Calculated properties

We ran PBE0 on silver(I) phosphate [P-43n] (+2.25% (001) biaxial strain, out-of-plane dimension fixed) and found that its theoretical minimum direct energy gap is 2.598 eV and its median of the optical transition energies is 10.72 eV.
When YNbSe<sub>4</sub> [I4<sub>1</sub>/a] (external pressure of 6 GPa) is calculated with HSE12s, the theoretical E<sub>gap</sub> is 0.97 eV.
We ran N12 on AlB<sub>3</sub>N<sub>4</sub> [Amm2] and found that its V/N is 7.1 Å³/atom.
When FePbTeO6 [P312] is calculated with LDA, the magnetization M is 0.22 μ_B/atom.
We ran PBEsol on Sr3RuFe2O9 [P4/mmm] (remark: doubtful) and found that its V/N is 11.3 Å³/atom.
When Ca4SiGeO8 [Cmmm] is calculated with PBEsol, the V/N is 11.1 Å³/atom.
We ran PBEsol on Cu<sub>5</sub>Fe [Cmmm] and found that its compression modulus is 168 GPa.
When CsScTe<sub>2</sub> [P6<sub>3</sub>/mmc] is calculated with SevenNet-0 (machine-learned potential), the compression modulus is 22 GPa.
When BaSb5O8 [P4/m] is calculated with r2SCAN+D3(BJ), the average DOS within approximately ±0.4 eV of the Fermi level is 0.166 states/eV per atom.
When Zr<sub>4</sub>PtIn<sub>2</sub>Ga [I4mm] is calculated with PBEsol, the compression modulus is 117 GPa.
When chalcopyrite CuAlSe2 [I-42d] (-1.5% biaxial strain in the (100) plane) is calculated with LDA, the V/N is 21.0 Å³/atom. When unstrained CuAlSe2 (I-42d) is measured, the volume is 21.54 Å³/atom (diffraction).
When La2Al2Pb3Ge [P3m1] (+0.8% uniaxial strain along [11-20]) is calculated with PBEsol, the average DOS within approximately ±0.2 eV of the Fermi level is 0.550 states/eV per atom, the strain-induced change in total energy is 0.166 meV atom⁻¹ and the uniaxial stress (tension positive) is 0.306 GPa.
When CdAsP [C2] (at 1.5 GPa) is calculated with r2SCAN, the longest Cd–neighbour distance in the first coordination sphere is 2.944 Å and the volume strain ε<sub>V</sub> is -3.053 %.
We ran r2SCAN on magnesium silicon nitride [Cm] and found that its compression modulus is 187 GPa. As measured, MgSiN2 (Pna21) has a bulk modulus of 184 GPa (powder).
When Ti2Au2Al3Ga [Fmmm] is calculated with r2SCAN, the ΔE<sub>f</sub> is -0.52 eV per atom.
When HgN<sub>4</sub>H<sub>8</sub>Cl<sub>2</sub> [C2/m] is calculated with PBEsol+D3, the theoretical E<sub>gap</sub> is 3.19 eV.